K2MgSnF6 (C2/m) by PBE -> ΔE_f -2.8 eV atom⁻¹
In3PAs2 (Imm2) by PET-OMat-S (machine-learned potential) -> ΔE_f -0.2 eV atom⁻¹
Cd5Zn3Te8 (Cm) by PBE -> ΔE_f -0.4 eV atom⁻¹
Ta2InC (P63/mmc) by PET-MAD-S 1.6 (machine-learned potential) -> ΔE_f -0.5 eV atom⁻¹
Al8Te3Se3S2 (P3m1) by LDA (remark: doubtful: it includes the strain energy of another functional's geometry) -> ΔE_f -0.6 eV atom⁻¹
SnGeTe2 (R3m) by LDA -> ΔE_f -0.2 eV atom⁻¹
Li2CuIn (Fm-3m) by PET-OMat-S (machine-learned potential) -> ΔE_f -0.1 eV atom⁻¹
Hf3SnO8 (P-4m2) by SevenNet-0 (machine-learned potential) -> ΔE_f -3.0 eV atom⁻¹
K4NiAu6Ge2 (R-3m) by PBE -> ΔE_f -0.3 eV atom⁻¹
NiSnSe (P213) by RPBE (remark: doubtful: it includes the strain energy of another functional's geometry) -> ΔE_f -0.3 eV atom⁻¹
Tl3AsSe3 (R3m) by MACE-MPA-0 (machine-learned potential) -> ΔE_f -0.3 eV atom⁻¹
ThHg2 (P63/mmc) by optB88-vdW (remark: doubtful: it includes the strain energy of another functional's geometry) -> ΔE_f -0.3 eV atom⁻¹
Sc3Y3AlN7 (Cm) by PW91 (remark: doubtful: it includes the strain energy of another functional's geometry) -> ΔE_f -1.7 eV atom⁻¹
beta′-AgZn (Pm-3m) by PBEsol -> ΔE_f -0.1 eV atom⁻¹; vs experiment: formation enthalpy -6.27 kJ/mol, or -0.0325 eV/atom (β-brass (B2), 298 K)
Sc3HfRu8 (R3m) by r2SCAN -> ΔE_f -0.4 eV atom⁻¹
Bi2SSeTe (R3m) by LDA -> ΔE_f -0.3 eV atom⁻¹
CuSe (P42/mmc) by LDA -> ΔE_f 0.0 eV atom⁻¹; vs experiment: CuSe (P63/mmc): formation enthalpy -39.6 kJ/mol (at 298 K, by calorimetry)
Cd2InPO2 (I4/mmm) by PBEsol -> ΔE_f -0.5 eV atom⁻¹
Ga5P2As2Sb (I-4m2) by PET-OMAD-S (machine-learned potential) -> ΔE_f -0.3 eV atom⁻¹
HgZn3Se2Te2 (P3m1) by r2SCAN (remark: doubtful: it includes the strain energy of another functional's geometry) -> ΔE_f -0.5 eV atom⁻¹
Ru2Pd5Ge2Si2 (P3m1) by MACE-MPA-0 (machine-learned potential) -> ΔE_f -0.3 eV atom⁻¹
Zn2SnS2Se (Imm2) by LDA -> ΔE_f -0.5 eV atom⁻¹
TiW3Al2C2 (P-3m1), P-3m1 atomic arrangement with 0% mixed pairs by AM05 (remark: doubtful: it includes the strain energy of another functional's geometry) -> ΔE_f -0.2 eV atom⁻¹
MgZn4Se2Te3 (I-4m2) by RPBE -> ΔE_f -0.6 eV atom⁻¹